Within r2SCAN, HgAlSbTe [R3m, rhombohedral] is found to have a formation energy of -0.2 eV atom⁻¹.

NbRuP [F-43m, cubic] was studied in PET-MAD-S 1.6 (machine-learned potential), where its G_VRH equals 71.98 GPa, its modulus of elasticity (Hill average) equals 190.3 GPa, its elastic modulus C11 equals 268.1 GPa, its elastic modulus C12 equals 133.5 GPa, its elastic modulus C44 equals 75.28 GPa and its Hill-averaged Poisson ratio equals 0.322.

Within r2SCAN, ScZr2PdCu2Al3 [Amm2, orthorhombic] is found to have a D(E) averaged from about 0.2 eV below to about 0.2 eV above E_F of 0.614 states/eV per atom.

Within BLYP, K2MgH3F [Immm, orthorhombic] is found to have a reciprocal of the direction-averaged inverse hole effective mass of 1.821 mₑ.

ordered Mg0.5Hg0.5O [R-3m, rhombohedral] was studied in PBEsol, where its average electron effective mass equals 0.42 mₑ.

Within BLYP+SOC, Sr2FeO2F2 [I4/mmm, tetragonal] is found to have a D(E) averaged from about 0.2 eV below to about 0.2 eV above E_F of 0.343 states/eV per atom, a maximum local spin moment of 2.896 μB and a maximum absolute m_orb over all atomic sites of 0.047 μB.

Nb2Pd3 [Immm, orthorhombic] (uniaxially strained by +3% along [010]) was studied in r2SCAN, where its computed E_g equals 0.0 eV.

Measurements on Bi2O2Se (I4/mmm) find a formation enthalpy of -437.7 kJ/mol, or -0.9072 eV/atom (298 K, temperature dependence of measured decomposition pressure). Within SCAN, Bi2O2Se [I4/mmm, tetragonal] is found to have a formation energy of -0.9 eV atom⁻¹.

Within PBEsol, Ta2P3 [P-6m2, hexagonal] is found to have a D(E) averaged from about 0.2 eV below to about 0.2 eV above E_F of 0.506 states/eV per atom, a G_VRH of 86.17 GPa, a modulus of elasticity (Hill average) of 219.5 GPa, an elastic modulus C11 of 215.9 GPa, an elastic modulus C12 of 75.96 GPa and an elastic modulus C13 of 143.8 GPa.

Li2NaInCl6 [R3, rhombohedral] was studied in MACE-MPA-0 (machine-learned potential), where its elastic modulus C44 equals 8.98 GPa, its Hill-averaged Poisson ratio equals 0.283, its polycrystalline longitudinal sound velocity equals 3.707 km s⁻¹, its transverse wave speed c_T in a polycrystalline solid equals 2.040 km s⁻¹ and its elastic-constant Debye temperature T_D equals 238.5 K.

Within r2SCAN+rVV10, Sr3Ca3SiS8 [R-3m, rhombohedral] is found to have a reciprocal of the direction-averaged inverse hole effective mass of 0.631 mₑ.

Ga2AlBN4 [P-42m] was studied in MS2, where its volume per atom equals 10 A^3/atom.

Within HSE06, Co4Ga3Ge [P4/mmm, tetragonal] is found to have a D(E) averaged from about 0.2 eV below to about 0.2 eV above E_F of 0.317 states/eV per atom, a spin polarization ratio near the Fermi energy of -16.57 % and a maximum local spin moment of 1.075 μB.

Within SCAN+rVV10, Ca2MgNP [P4/mmm, tetragonal] is found to have a formation energy of -1.1 eV atom⁻¹.

ScSnIO6 [P312, trigonal] was studied in mBJ, where its computed E_g equals 2.4 eV.

Ag2CdGeSe2Te2 [C2, monoclinic] was studied in r2SCAN, where its computed E_g^dir equals 0.264 eV.

InGaAlP2As [Cm, monoclinic] was studied in r2SCAN+D4, where its reciprocal of the direction-averaged inverse hole effective mass equals 0.221 mₑ.

WNi2 [P6/mmm] was studied in r2SCAN, where its elastic modulus C13 equals 137.9 GPa, its elastic modulus C33 equals 584.6 GPa, its elastic modulus C44 equals 64.93 GPa, its Hill-averaged Poisson ratio equals 0.333, its polycrystalline longitudinal sound velocity equals 5.479 km s⁻¹ and its transverse wave speed c_T in a polycrystalline solid equals 2.743 km s⁻¹.

Within PBEsol, V2Ni [Fmmm, orthorhombic] (under biaxial strain of +2% in the (010) plane, other dimensions fixed) is found to have a computed E_g of 0.0 eV.

GaAlNP [P3m1, trigonal] was studied in HSE06, where its volume per atom equals 15 A^3/atom.

Within PET-OMAD-S (machine-learned potential), KNa2PO4 [I-42m, tetragonal] is found to have a G_VRH of 21.56 GPa, a modulus of elasticity (Hill average) of 56.14 GPa, an elastic modulus C11 of 108.2 GPa, an elastic modulus C12 of 19.65 GPa, an elastic modulus C13 of 36.84 GPa and an elastic modulus C33 of 47.29 GPa.

Within LDA, ordered Mg0.5Cd0.5S0.5Te0.5 [R3m, rhombohedral] is found to have a volume per atom of 27 A^3/atom.

Ca2CuO3 [Immm] (+1% uniaxial strain along [001]) was studied in LDA, where its D(E) averaged from about 0.2 eV below to about 0.2 eV above E_F equals 0.122 states/eV per atom.

Within PET-OMat-S (machine-learned potential), Al2O3 [Cmc2_1, orthorhombic] (biaxial ε_∥ = +3%, (001) plane) is found to have an E(ε) − E(0) of 18.68 meV per atom and an average of the two in-plane principal stresses (tension taken as positive) of 7.077 GPa.

Within HSE06+BSE, Sr2AlNbO6 [Fm-3m] (+0.5% biaxial strain in the (110) plane) is found to have an electron–hole binding energy of the lowest direct excitonic state of 0.720 eV and a n_BSE(589 nm) of 2.197.

Within PBEsol, Ti3CuAl2 [P3m1, trigonal] is found to have a bulk modulus K of 111 GPa.

NaYSSe [R3m, rhombohedral] was studied in PBEsol, where its computed E_g^dir equals 2.691 eV.

LaCoBN [P4/nmm, tetragonal] was studied in r2SCAN+rVV10, where its formation energy equals -1.0 eV atom⁻¹.

Bi-I (uniaxially strained by +1.5% along [1-100]) was studied in r2SCAN+rVV10, where its D(E) averaged from about 0.2 eV below to about 0.2 eV above E_F equals 0.066 states/eV per atom, its E(ε) − E(0) equals 1.065 meV per atom and its uniaxial stress (+ tensile, − compressive) equals 0.710 GPa.

ordered MgSnSe1.5Te0.5 [Cm, monoclinic] was studied in r2SCAN (remark: doubtful), where its orientationally averaged electronic relative permittivity ε_r,∞ equals 14.19 and its directionally averaged long-wavelength refractive index equals 3.766.

Within PBEsol, Ta2CrFe [Fm-3m] (+1% biaxial strain in the (001) plane) is found to have a volume per atom of 14 A^3/atom.

Within MS1, ordered Sn0.3Si0.7 [I-4m2, tetragonal] is found to have a volume per atom of 24 A^3/atom.